DFT results

Ba2BiNbO6 [#87] / DFT-PBEsol / V/N 15.5 Å³/atom
Bi3SbSe6 [#166] / MACE-MPA-0+D3(BJ) (machine-learned potential) / V/N 27.8 Å³/atom
beta-iron monoboride [#62], +0.8% (001) biaxial strain / DFT-PBEsol / V/N 7.9 Å³/atom; vs measured: unstrained FeB (Pnma): volume = 8.23 Å³/atom (300 K, diffraction)
ScGaO3 [#221] / DFT-PBE / V/N 10.8 Å³/atom
RuNiSi2 [#31] / MACE-MPA-0 (machine-learned potential) / V/N 13.1 Å³/atom
AuGaTe2 [P3m1], -2% biaxial strain in the (0001) plane / optB88-vdW / V/N 31.9 Å³/atom
thallium(I) bromide [#216] / DFT-PBEsol / V/N 48.8 Å³/atom; vs measured: TlBr (Pm-3m): volume = 31.52 Å³/atom (diffraction)
SiGe [Cm] / GFN1-xTB (tight binding) / V/N 24.8 Å³/atom
fluorite-type AuGa2 / PET-OMAD-S (machine-learned potential) / V/N 18.7 Å³/atom; vs measured: volume = 18.57 Å³/atom (diffraction)
BaCd2Sb2 [#164] / DFT-PBEsol / V/N 31.4 Å³/atom
post-perovskite gallium(III) oxide / DFT-PBEsol / V/N 9.3 Å³/atom; vs measured: Ga2O3 (C2/m): volume = 10.44 Å³/atom (273 K, diffraction)
hcp Al [P63/mmc] / DFT-PBEsol / V/N 16.3 Å³/atom; vs measured: Al (Fm-3m): volume = 16.60 Å³/atom (diffraction)
PdPt3Ge4 [#6] / PET-OMat-S (machine-learned potential) / V/N 16.8 Å³/atom
Rh2NiCu [#8] / PET-OMat-S (machine-learned potential) / V/N 12.8 Å³/atom
ordered HgS0.25Se0.75 [#8] / Stillinger-Weber (force field) / V/N 27.3 Å³/atom
Rb2NiTe2 [#71] / DFT (LDA) / V/N 31.4 Å³/atom
LaSi2TaO8 [#119], under 7.5 GPa / DFT (r2SCAN) / V/N 11.4 Å³/atom
Na2ZnHfO4 [C2/m] / DFT-PBEsol / V/N 11.5 Å³/atom
InGa2AlO6 [R3], -1.5% biaxial strain in the (0001) plane / MACE-MPA-0 (machine-learned potential) / V/N 10.2 Å³/atom
ordered Ge0.125Si0.875 [#6], under uniaxial strain of +1.2% in the [001] direction / PET-MAD-S 1.6 (machine-learned potential) / V/N 20.6 Å³/atom
ordered In0.5Al0.5P [#166] / DFT-PBE / V/N 18.7 Å³/atom
In2GaP3 [#119] / DFT (LDA) / V/N 23.0 Å³/atom
CaCuOS [#47] / MACE-MPA-0 (machine-learned potential) / V/N 16.7 Å³/atom
ordered Mg0.25Hg0.25Zn0.5 [#225] / PET-OMat-S (machine-learned potential) / V/N 18.5 Å³/atom
spinel silicon nitride / GFN1-xTB (tight binding) / V/N 9.0 Å³/atom; vs measured: Si3N4 (P63/m): volume = 10.40 Å³/atom (295 K, diffraction)
Sr2TiNbO6 [#123], +1% (001) biaxial strain / PET-MAD-S 1.6 (machine-learned potential) / V/N 12.8 Å³/atom
SrSnPb2 [P4/mmm], at 1 GPa / DFT-PBEsol / V/N 28.6 Å³/atom
ordered Cd0.5Hg0.5S [#115] / DFT-PBEsol / V/N 25.2 Å³/atom
HP3-silicon disulfide, -0.8% (001) biaxial strain / WC / V/N 21.5 Å³/atom; vs measured: unstrained SiS2 (I-42d): volume = 21.34 Å³/atom (diffraction)
wurtzite aluminum nitride / MACE-MPA-0 (machine-learned potential) / V/N 10.7 Å³/atom; vs measured: volume = 10.43 Å³/atom (diffraction)
ordered WS1.5Se0.5 [#164] / PBE+D3(BJ) / V/N 18.0 Å³/atom
GeSi2O6 [#5] / PET-OMat-S+D3(BJ) (machine-learned potential) / V/N 13.0 Å³/atom